First-principles data

| Formula | Space group | System | Theory | Remark | Result | experiment |
|---|---|---|---|---|---|---|
| Sc3ZrGe2C2 | P3m1 | Mg substituting for Sc (site 1 of 3), 1 in 12 | r2SCAN+SOC | - | density of states within about 0.4 eV of the Fermi level 0.277 states/eV per atom | - |
| In4BiSb3 | I4mm | - | DFT-LDA | - | density of states within about 0.4 eV of the Fermi level 0.339 states/eV per atom | - |
| TaIrCoAl | #160 | neutral Ir monovacancy (V_{Ir}), periodic cell with 32 atoms | DFT (PBEsol) | - | mean outward shift of the defect site's first shell of neighbours -0.097 Å; largest shift of a host atom 0.123 Å | - |
| ThSi2-type uranium disilicide | - | (100)-oriented surface, film thickness 7.7 Å | BEEF-vdW | - | surface energy 1.84 J/m2 | - |
| Ba8La | I4/mmm | (100) surface, 19.0 Å film | WC | - | work function 0.61 eV | - |
| In3PAs2 | Imm2 | (100) surface, 6.4 Å film | DFT (PBEsol) | - | theoretical smallest direct gap 0.863 eV | bulk In3PAs2 (alloy, F-43m): band gap = 0.7 eV (0 K, transmission edge and photoluminescence) |
| hcp ruthenium | - | (101̄1)-oriented surface, film thickness 4.1 Å | DFT (PBEsol) | - | theoretical band gap 0.00 eV | bulk Ru (hexagonal, P63/mmc): band gap = 0 eV (a metal, no gap) |
| NbIr8 | I4/mmm | (110) surface, 17.4 Å film | r2SCAN meta-GGA | - | theoretical band gap 0.00 eV | - |
| Pt₆Ni₅Si | #65 | (010)-oriented surface, film thickness 5.8 Å | DFT (PBEsol) | - | work function 5.38 eV | - |
| BaAuGe | #194 | - | r2SCAN meta-GGA | - | density of states within about 0.4 eV of the Fermi level 0.705 states/eV per atom | - |
| Bi₈Se₃ | #12 | P replacing Se (P_{Se}) (6-fold site), sublattice concentration 1/9 | vdW-DF2 | doubtful | substitution energy 1.09 eV | - |
| rhombohedral neodymium oxyfluoride | - | (0001)-oriented surface, film thickness 6.5 Å | PET-OMat-S+D3(BJ) (machine-learned potential) | - | surface energy 1.13 J/m2 | - |
| AgAu₃Sn₄Sb₄ | #215 | - | HSE06 hybrid DFT | - | shear modulus (Hill average) 6.30 GPa; Young's modulus (Hill average) 18.33 GPa; highest zone-centre vibration of the computed cell 116.5 cm⁻¹; energy of mixing from AgSnSb and AuSnSb in the F-43m structure 0.058 meV/atom; Poisson's ratio (Hill average) 0.454; longitudinal speed of sound in a polycrystal 2.932 km/s | - |
| Sc₇Rh₂Se₂ | - | film, in (010) orientation,, thickness ≈ 14 Å, indices referred to the ordered cell, Ir substituted for the outermost Rh | r2SCAN meta-GGA | - | work function 3.84 eV | - |
| In3Ga3PAs5 | Cm | - | r2SCAN meta-GGA | - | formation energy -0.39 eV/atom | - |
| Cu₂SiSe₃ | #44 | (010)-oriented surface, film thickness 11.5 Å | vdW-DF3-opt1 | - | density of states within about 0.2 eV of the Fermi level 0.077 states/eV per atom | - |
| La₂AuGe | #123 | neutral Ge monovacancy (V_{Ge}), vs. pure elements, 32 atoms/cell | r2SCAN meta-GGA | doubtful: it includes the strain energy of another functional's geometry | formation energy 0.95 eV | - |
| Pd₂Au₃In | #70 | - | r2SCAN meta-GGA | - | density of states within about 0.4 eV of the Fermi level 0.310 states/eV per atom | - |
| InSbS₂Se | #11 | 2D form, 1L nanosheet | PBEsol+D3 | - | theoretical band gap 1.47 eV | - |
| ordered MgIn₀.₈Al₀.₂ | #123 | (110)-oriented surface, film thickness 9.0 Å | DFT (PBEsol) | - | surface energy 0.71 J/m2 | - |
| chalcopyrite copper gallium telluride | #122 | Mo replacing Cu (Mo_{Cu}), sublattice concentration 1/16 | DFT-LDA | doubtful: it includes the strain energy of another functional's geometry | substitution energy 3.34 eV | - |
| TiNi₂Si₃ | #139 | - | AM05 | - | density of states within about 0.4 eV of the Fermi level 0.444 states/eV per atom | - |
| V5Pd | C2/m | (100) surface, 4.4 Å film | r2SCAN+D3(BJ) | doubtful | density of states within about 0.2 eV of the Fermi level 1.108 states/eV per atom; spin polarisation near the Fermi level 49.38 %; largest spin moment on one atom 1.990 μB | - |
| UGa₃ | #221 | neutral U monovacancy (V_{U}), periodic cell with 32 atoms | DFT-LDA | - | density of states within about 0.4 eV of the Fermi level 1.347 states/eV per atom; spin polarisation near the Fermi level 3.19 %; net spin moment of the cell 2.617 μB; largest spin moment on one atom 1.744 μB | - |
| TiPt₂CuAl₂ | #10 | Ag replacing Pt (Ag_{Pt}) (12-fold site), sublattice concentration 1/12 | r2SCAN meta-GGA | - | lattice constant a 4.688 Å; lattice constant b 7.944 Å; lattice constant c 5.295 Å; mean distance from the doped site to its 12 nearest neighbours 2.858 Å; change in volume per atom 0.531 % | - |
| Sc₆Si₂C | #225 | (111)-oriented surface, film thickness 5.0 Å | HSE12s | - | work function 3.92 eV | - |
| Sc₄GeN₃ | #194 | Pb replacing Ge (Pb_{Ge}), sublattice concentration 1/6 | r2SCAN meta-GGA | - | lattice constant a 3.219 Å; lattice constant c 24.05 Å; mean distance from the doped site to its 12 nearest neighbours 3.099 Å; change in volume per atom 1.261 % | - |
| BaSr₂Sc₂O₆ | #139 | - | r2SCAN+D3(BJ)-ATM | - | theoretical smallest direct gap 2.359 eV | - |
| LaIrSbO₆ | #149 | (112̄0)-oriented surface, film thickness 10.6 Å | DFT (PBEsol) | - | surface energy 1.27 J/m2 | - |
| Pb₂SnS₃ | - | film, in (100) orientation,, thickness ≈ 8 Å, indexed as {110} in the underlying cubic cell, Hg substituted for the outermost Pb | HSE06 hybrid DFT | - | ionization energy 5.38 eV | - |
| Sc₄GeAs₂Se | #10 | Ti replacing Sc (Ti_{Sc}) (next to 3 As, 1 Ge and 2 Se), Ti doping level: 12.5% | r2SCAN meta-GGA | - | lattice constant a 6.653 Å; lattice constant b 3.845 Å; lattice constant c 6.680 Å; mean distance from the doped site to its 6 nearest neighbours 2.676 Å; change in volume per atom -2.097 % | - |
| CoNi₄Si₁₀ | #12 | Ge replacing Si (Ge_{Si}) (site 1 of 5), sublattice concentration 1/30 | r2SCAN meta-GGA | - | substitution energy 0.62 eV | - |